Simulation summary

Q: What does LAK give for potassium hydride (KH) in #225?
A: The volume is 22 Å³ per atom.
Experimentally, it has a volume of 23.15 Å³/atom (diffraction).

Task: estimate the HSEsol result for RbCoF3 in Pm-3m.
Answer: volume 14 Å³ per atom

Task: estimate the rVV10 result for MgBr2 in P-3m1.
Answer: volume 27 Å³ per atom

Task: estimate the r2SCAN+D3 result for Bi₄Pd₃Ce₃ in #220.
Answer: volume 25 Å³ per atom

Task: estimate the optB86b-vdW result for Ni3Ti-type Pd₃Hf.
Answer: volume 16 Å³ per atom
Measurements on Pd3Hf (P63/mmc) find a volume of 15.57 Å³/atom (diffraction).

Q: What does optB86b-vdW give for yttrium orthoaluminate (YAlO₃) in #62?
A: The volume is 10 Å³ per atom.
In experiments on YAlO3 (P63/mmc), the volume is 12.34 Å³/atom (diffraction).

Task: estimate the OFR2 result for B20 osmium monosilicide.
Answer: volume 13 Å³ per atom
Experimentally, it has a volume of 13.22 Å³/atom (diffraction).

Task: estimate the PET-OMat (a learned potential that was trained on PBE), at its own relaxed structure and not DFT's result for iron trigallide (FeGa₃) in #136.
Answer: volume 16 Å³ per atom
Experiment gives FeGa3 (P42/mnm) a volume of 16.07 Å³/atom (diffraction).

Task: estimate the r2SCANh result for calcium acetylide (CaC₂) in #139.
Answer: volume 16 Å³ per atom
As measured, CaC2 (P-1) has a volume of 16.32 Å³/atom (diffraction).

Task: estimate the GGA-PBEsol result for MoSi2-type Al₂Os.
Answer: volume 14 Å³ per atom

Q: What does B3LYP give for kosmochlor (CrNaSi₂O₆)?
A: The volume is 11 Å³ per atom.
As measured, it has a volume of 10.46 Å³/atom (diffraction).

Q: What does r²SCAN give for Co₂Na₇O₆ in #15?
A: The volume is 14 Å³ per atom.
Experimentally, it has a volume of 14.47 Å³/atom (diffraction).

Q: What does MS2 give for Y₅Si₃ in #193?
A: The volume is 24 Å³ per atom.

Q: What does GGA-PBEsol give for γ-InSe in R3m?
A: The volume is 29 Å³ per atom.

Task: estimate the BEEF-vdW result for Ba2GdInSe5 in Cmc21.
Answer: volume 32 Å³ per atom
As measured, it has a volume of 29.57 Å³/atom (153 K, diffraction).

Q: What does PBE+D3 give for InNbO4 in P2/c?
A: The volume is 12 Å³ per atom.
Experimentally, it has a volume of 11.96 Å³/atom (diffraction).

Q: What does HSE give for YbCd6 in I23?
A: The volume is 23 Å³ per atom.
Measurements on it find a volume of 22.76 Å³/atom (diffraction).

Q: What does r²SCAN give for half-Heusler SnPdHf?
A: The volume is 21 Å³ per atom.
Measurements on it find a volume of 20.83 Å³/atom (diffraction).

Task: estimate the rVV10 result for orthorhombic aluminum tungstate.
Answer: volume 16 Å³ per atom

Q: What does revPBE give for GdNi in Cmcm?
A: The volume is 21 Å³ per atom.
When it is measured, the volume is 20.66 Å³/atom (diffraction).

Task: estimate the BLYP result for cubic cesium tin(IV) bromide.
Answer: volume 44 Å³ per atom

Task: estimate the rVV10 result for α-cadmium phosphide.
Answer: volume 25 Å³ per atom
Experimentally, Cd3P2 (Pn-3m) has a volume of 22.25 Å³/atom (diffraction).

Q: What does rev-vdW-DF2 give for 1T-hafnium ditelluride in #164?
A: The volume is 30 Å³ per atom.

Q: What does B3LYP give for hexagonal PbPt?
A: The volume is 24 Å³ per atom.
In experiments on PbPt (P63/mmc), the volume is 21.49 Å³/atom (diffraction).

Q: What does r2SCAN0 give for ZnErCsSe₃ in #63?
A: The volume is 30 Å³ per atom.
As measured, it has a volume of 29.45 Å³/atom (153 K, diffraction).

Q: What does revPBE+D3 give for cohenite (iron carbide)?
A: The volume is 9 Å³ per atom.
Experiment gives Fe3C (Pnma) a volume of 9.70 Å³/atom (300 K, diffraction).

Q: What does PBE0 give for α-Bi2O2(SeO3) in Aem2?
A: The volume is 16 Å³ per atom.
As measured, it has a volume of 15.91 Å³/atom (293 K, diffraction).

Q: What does r2SCAN0 give for Fe₂LuO₄ in #166?
A: The volume is 12 Å³ per atom.
Experimentally, Fe2LuO4 (R-3m) has a volume of 12.34 Å³/atom (diffraction).

Q: What does GGA-PBEsol give for Mo₁₀Ag₆O₃₃ in #2 (remark: it relaxed far from the starting structure)?
A: The volume is 14 Å³ per atom.
Measurements on Mo10Ag6O33 (P-1) find a volume of 13.71 Å³/atom (diffraction).

Task: estimate the r²SCAN result for Au₂Tm in #139.
Answer: volume 20 Å³ per atom
When Au2Tm (I4/mmm) is measured, the volume is 19.69 Å³/atom (diffraction).

Q: What does r2SCANh give for CaFe4Sb12 in Im-3?
A: The volume is 23 Å³ per atom.

Q: What does r²SCAN give for rubidium (Rb) in #229?
A: The volume is 95 Å³ per atom.
In the lab, it shows a volume of 88.56 Å³/atom (90 K, diffraction).